DFT results

Ag1 Cu1 S1 (010) surface [Cmcm, #63], 13.4 Å film / DFT-HSE06 / computed smallest direct gap: 1.636 eV; vs experimental value: bulk Ag1 Cu1 S1 (room-temperature orthorhombic (beta), Cmc21): band gap = 1.25 eV (powder, 300 K, diffuse reflectance)
In2 S1 Se1 [R3m, #160] / PBE0@PBE / computed smallest direct gap: 1.762 eV
Al1 As2 B1, (11-20) thin film, about 9 Å thick ({110} on the underlying cubic axes), with Sb for the outermost As / DFT-HSE06 / computed smallest direct gap: 1.424 eV
Cd1 Hg1 Se2 [P3m1, #156] / r²SCAN+D4 (remark: doubtful: the gap is so narrow that the bands may be crossed or inverted) / computed smallest direct gap: 0.039 eV
zinc-blende CdTe [F-43m], (110) surface, 11.4 Å film / vdW-DF / computed smallest direct gap: 1.507 eV; vs experimental value: bulk CdTe (F-43m): band gap = 1.45 eV (bulk)
alpha-MgH2 (001) surface [P4_2/mnm, #136], 9.0 Å film / HSE06@PBE / computed smallest direct gap: 5.131 eV
GeSi5 [P3m1] / WC / computed smallest direct gap: 1.300 eV
CaBe2As2 [P-3m1], (11-20) surface, 11.4 Å film / DFT-HSE06 / computed smallest direct gap: 2.184 eV
Sb2Se3 [Pnma], sheet, 2 layers / HSE06@PBE / computed smallest direct gap: 1.341 eV; vs experimental value: bulk Sb2Se3 (orthorhombic, Pnma): smallest direct gap = 1.17 eV (298 K)
Mg3 P2 [Pn-3m, #224] / PBE+D3 / computed smallest direct gap: 1.203 eV; vs experimental value: Mg3 P2 (Ia-3): band gap = 1.6 eV (approximate value)
O2 Sn1, (001) thin film, about 8 Å thick / DFT-HSE06 / computed smallest direct gap: 1.995 eV
ferruccite (NaBF4) [Cmcm], (001) surface, 3.5 Å film / HSE06@PBE / computed smallest direct gap: 9.919 eV
As1 Ga2 P1, (100) thin film, about 8 Å thick ({11-20} on the underlying hexagonal axes), with N for the outermost As / HSE06@PBE / computed smallest direct gap: 2.118 eV
Ge1 O4 Sn1 (010) surface [P2_1/c, #14], 7.0 Å film / HSE06@PBE / computed smallest direct gap: 3.253 eV
Cd1 Te2 Zn1 [P3m1, #156] / HSE06@PBE / computed smallest direct gap: 1.350 eV
Ge2SeTe [P21/m], sheet, 1 layer / PBE0@PBE / computed smallest direct gap: 1.657 eV
B1 N1 [P-6m2, #187], two-dimensional (2D) nanosheet, 4 layers / DFT-PBEsol / computed smallest direct gap: 4.314 eV; vs experimental value: B1 N1 (hexagonal (layered), P63/mmc): smallest direct gap = 6.42 eV (film, 300 K, photocurrent excitation spectroscopy)
Mo1 S1 Te3 W1 [Cm, #8], two-dimensional (2D) nanosheet, 3 layers / HSE06@PBE / computed smallest direct gap: 1.053 eV
diamond-cubic Ge [Fd-3m], (001) surface, 10.1 Å film, hydrogen-capped / DFT-PBE / computed smallest direct gap: 0.946 eV
As4 Ga3 In3 Sb2 (010) surface [Cm, #8], 12.8 Å film / PBEsol0 / computed smallest direct gap: 1.664 eV
ScInN2 [I41/amd] / DFT-PBEsol / computed smallest direct gap: 1.744 eV
La1 Nb1 O4 (001) surface [I4_1/a, #88], 11.5 Å film / SCAN / computed smallest direct gap: 4.413 eV; vs experimental value: La1 Nb1 O4 (C2/c): optical gap = 4.35 eV (from a fit that allows for excitons, at an unstated temperature, by diffuse reflectance, on a powder)
In3GaSe4 [Cm], sheet, 2 layers / PBE+D3(BJ) / computed smallest direct gap: 1.095 eV
In1 N1 (11-20) surface, 5.4 Å film / DFT-PBE / computed smallest direct gap: 0.385 eV; vs experimental value: bulk In1 N1 (wurtzite, P63mc): band gap = 0.7 eV (298 K, approximate)